Calculated properties

Within GGA-PBEsol, Sc3YN2 (P63/mmc) (-1.2% biaxial strain in the (0001) plane) is found to have a V/N of 16.0 Å^3/atom. ScSeTe (P$\bar{1}$, no. 2) was studied in SevenNet-l3i5 (machine-learned potential), where its V/N equals 26.8 Å^3/atom. CoInRu$_4$ (Pm, no. 6) was studied in GGA-PBEsol, where its V/N equals 13.9 Å^3/atom. Within EAM (force field), MoNiAg$_2$Al$_6$ (Amm2, no. 38) (-1% uniaxial strain along [100]) (remark: doubtful: it relaxed to a cell whose proportions differ from the given one's by over 8%) is found to have a V/N of 16.8 Å^3/atom. ordered SnS$_{0.75}$Te$_{0.25}$ (Cmmm, no. 65) (at 8 GPa) was studied in GGA-PBEsol, where its V/N equals 22.7 Å^3/atom. Within r2SCAN+D3(BJ), C$_{14}$H$_{10}$N$_4$O$_4$ (P$\bar{1}$, no. 2) is found to have a V/N of 10.1 Å^3/atom. In experiments on it, the volume is 10.53 Å³/atom (298 K, diffraction). Within MACE-MPA-0+D3(BJ) (machine-learned potential), ordered Al$_{0.25}$Ga$_{0.75}$Te$_{0.75}$Se$_{0.25}$ (Cm, no. 8) is found to have a V/N of 27.9 Å^3/atom. Within r2SCAN+SOC, Pt7Al (Fm-3m) (+2% uniaxial strain along [111]) is found to have a V/N of 15.1 Å^3/atom.